Calculated properties

r2SCAN predicts that Ti5MnGa2 (I4/mmm) has a magnetic moment on the manganese atom of -1.93 μB.
r2SCAN gives Ir2 Ni1 Si2 Y1 (Imma) a density of states at the Fermi level with spin-orbit coupling of 0.31 per eV per atom and an E_coh with spin-orbit coupling of 6.08 eV per atom.
r²SCAN+U gives Mn3GeO6 (R3) an energy separation between the spin-up and spin-down valence band maxima of 0.28 eV and an E_CBM(opposite spin) − E_CBM of 0.90 eV.
r²SCAN+rVV10 gives α-SnS (Pnma) a shear modulus G of 21.9 GPa, an elastic modulus (E) of 53.6 GPa, a Poisson's ratio of 0.23, a density ρ of 5.10 g/cm³, an inverse volume compressibility of 30.6 GPa and a Ranganathan–Ostoja-Starzewski anisotropy index of 1.8. When SnS (Pnma) is measured, the shear modulus is 23.1 GPa (at room temperature, from the speeds of sound, on a sintered polycrystal), the Young's modulus is 39.6 GPa (ultrasonic pulse echo), the Poisson's ratio is 0.251 (polycrystal, 97% dense, ultrasonic longitudinal and transverse speeds), the density is 5.197 g/cm³ (herzenbergite, GeS type, 298 K, X-ray diffraction) and the bulk modulus is 38.68 GPa (polycrystal, 97% dense, ultrasonic speeds).
r²SCAN+rVV10 gives C₉H₁₆O₅Si₂ (C2/c) a hull distance of 229 meV atom⁻¹, a cohesive energy of 4.67 eV per atom and a density ρ of 1.58 g/cm³.
r2SCAN gives B1 Ni3 Sr1 (Imma) a 3d-projected electron count per Ni site in the occupied bands of 8.9, an occupied Ni 3d band center relative to the Fermi level of -1.78 eV, a 2p-projected electron count per B site in the occupied bands of 2.8 and an occupied B 2p band center relative to the Fermi level of -3.85 eV.
r2SCAN gives As1 F6 Li1 Tl2 (Fm-3m) a nearest-neighbour bond length d(As–F) of 2.07 Å, a nearest-neighbour bond length d(Li–F) of 2.12 Å and a nearest-neighbour bond length d(Tl–F) of 2.96 Å.
r2SCAN predicts that Cd1 F6 Pb1 Zn1 (P-31c) has a hull distance of 42 meV atom⁻¹, a cohesive energy of 3.69 eV per atom, a density ρ of 5.92 g/cm³ and a formation energy per atom including spin-orbit coupling of -2.466 eV per atom.
r²SCAN+rVV10 predicts that Br4 Li1 Th1 (P2/m) has a nearest-neighbour bond length d(Li–Br) of 2.70 Å and a nearest-neighbour bond length d(Th–Br) of 2.86 Å.
r2SCAN gives C8 K1 O8 Y1 (P4/mcc) an average volume of potassium atoms by Bader partitioning of 19.8 Å^3, an average volume of yttrium atoms by Bader partitioning of 12.3 Å^3, an average volume of carbon atoms by Bader partitioning of 7.3 Å^3 and an average volume of oxygen atoms by Bader partitioning of 15.8 Å^3.
r2SCAN gives Pd14 Pt1 Se1 (Amm2) a density of states at the Fermi level with spin-orbit coupling of 1.38 per eV per atom.
r2SCAN gives PuOsB4 (Pbam) (remark: metallic, and in good metals electrons carry most of the heat) a K/μ of 1.22, a longitudinal sound velocity of 6.31 km/s, a transverse acoustic velocity of 3.95 km/s, an average elastic wave velocity vm of 4.35 km/s, a Debye temperature of 595 K and a minimum phonon thermal conductivity of 1.7 W/(m·K).
r2SCAN gives Ag1 F8 Na2 Sr1 (P-1) a hull distance of 53 meV atom⁻¹, a cohesive energy of 3.60 eV per atom and a density ρ of 3.90 g/cm³.
r2SCAN predicts that Mo1 V2 (Fmmm) has a bare plasma frequency ωpl of 7.22 eV, a square root of the mean-square Fermi velocity of 5.22 ×10⁵ m/s, a ρ0 × λ of 5.31 ×10⁻¹⁶ Ω m², a minimum plasma energy ħω_p of 6.93 eV, a ħω_p (max) of 7.69 eV and a resistivity × MFP along the best axis of 4.73 ×10⁻¹⁶ Ω m².
r2SCAN predicts that Ge1 P1 Ru2 Y1 (I4mm) has an electric field gradient (EFG) Vzz at germanium nuclei of 6.18 ×10²¹ V/m², a Ge quadrupolar asymmetry parameter ηQ of 0.00, a magnitude of e²qQ/h at the Ge site of 29.3 MHz, a highest Ge NQR frequency of 4.88 MHz, an electric field gradient (EFG) Vzz at phosphorus nuclei of 3.56 ×10²¹ V/m² and a P quadrupolar asymmetry parameter ηQ of 0.00.
r2SCAN predicts that B8 Cr1 Ta3 (P6/mmm) has a formation enthalpy of -0.62 eV per atom.
r2SCAN predicts that Ir1 Zr1 (P2₁/m) has a 4d-projected electron count per Zr site in the occupied bands of 3.0, an occupied Zr 4d band center relative to the Fermi level of -2.80 eV, a 5d-projected electron count per Ir site in the occupied bands of 8.0 and an occupied Ir 5d band center relative to the Fermi level of -3.01 eV.
r²SCAN+U+rVV10 gives Cl9 Cr2 Cs3 Sr1 (C2) an atomic volume of 28.7 Å3/atom.
r2SCAN gives Au1 Pd4 Zn3 (P4/mmm) a second-order elastic constant C11 of 217 GPa, a second-order elastic constant C12 of 119 GPa, a second-order elastic constant C13 of 147 GPa, a second-order elastic constant C33 of 190 GPa, a second-order elastic constant C44 of 77.8 GPa and a second-order elastic constant C66 of 60.4 GPa.
r2SCAN predicts that Ni12 Ti3 Zn1 (P4/mmm) has a 3d-projected electron count per Ti site in the occupied bands of 3.0, an occupied Ti 3d band center relative to the Fermi level of -2.79 eV, a 3d-projected electron count per Ni site in the occupied bands of 8.9, an occupied Ni 3d band center relative to the Fermi level of -2.09 eV, a 3d-projected electron count per Zn site in the occupied bands of 10 and an occupied Zn 3d band center relative to the Fermi level of -7.23 eV.
r2SCAN predicts that Au1 Ba2 Rh1 (Amm2) has a shear modulus G of 13.6 GPa, an elastic modulus (E) of 35.5 GPa, a Poisson's ratio of 0.31, a density ρ of 7.73 g/cm³, an inverse volume compressibility of 30.7 GPa and a Ranganathan–Ostoja-Starzewski anisotropy index of 0.38.
r2SCAN predicts that Ga2 Mg1 Pd1 Zn1 (P2₁/m) has a magnitude of e²qQ/h at the Pd site of 36.2 MHz, a highest Pd NQR frequency of 10.9 MHz, an electric field gradient (EFG) Vzz at zinc nuclei of -1.15 ×10²¹ V/m², a Zn quadrupolar asymmetry parameter ηQ of 0.96, a magnitude of e²qQ/h at the Zn site of 3.38 MHz and a highest Zn NQR frequency of 0.901 MHz.
r2SCAN predicts that Hf6 N1 O1 (R-3) has a N(EF) of 0.36 per eV per atom.
r²SCAN+rVV10 predicts that BaLaMn2Se5 (P4/mmm) has an average Ba Bader charge of 1.55 e, an average La Bader charge of 1.86 e, an average Mn Bader charge of 1.14 e and an average Se Bader charge of -1.14 e.
r2SCAN predicts that Yb3Rh4Ge13 (Pm-3n) has a 5d-projected electron count per Yb site in the occupied bands of 2.1, an occupied Yb 5d band center relative to the Fermi level of -4.75 eV, a 4f-projected electron count per Yb site in the occupied bands of 13.7, an occupied Yb 4f band center relative to the Fermi level of -0.38 eV, a 4d-projected electron count per Rh site in the occupied bands of 8.3 and an occupied Rh 4d band center relative to the Fermi level of -3.39 eV.
r2SCAN gives Ag1 In1 Li1 Sc1 (F-43m) a 5p-projected electron count per In site in the occupied bands of 3.1 and an occupied In 5p band center relative to the Fermi level of -2.25 eV.
HSE06 gives Al1 B5 Li2 O10 (P2₁/c) a calculated direct gap Eg^dir of 7.50 eV and a calculated SOC-corrected band gap of 7.47 eV.
r²SCAN+rVV10 predicts that C16H13ClN2S (P-1) has an effective hole mass at 19 degrees from the direction perpendicular to the a–c plane of 4.9 m_e, a m* of holes at 17° from the a-axis of 6.4 m_e and a hole band mass in a direction inclined at 19° to [001] of 24 m_e.
r2SCAN gives C1 Cl1 Na3 O3 (R-3c) an average Na Bader charge of 0.88 e, an average C Bader charge of 2.33 e, an average O Bader charge of -1.37 e and an average Cl Bader charge of -0.85 e.
r2SCAN predicts that CaYAu2 (P4/mmm) has an absorption cross section per unit volume of a small sphere in water from 400 to 700 nm of 34 μm²/μm³ and an absorption cross section per unit volume of a small sphere in water from 700 to 1350 nm of 5.9 μm²/μm³.
HSE06 gives Fr1 Pt2 S3 (R-3m) a calculated band-gap energy of 2.20 eV.
r2SCAN predicts that Al1 Pt1 Ti1 Zn1 (F-43m) has a nearest-neighbour bond length d(Pt–Al) of 2.69 Å and a nearest-neighbour bond length d(Ti–Zn) of 2.69 Å.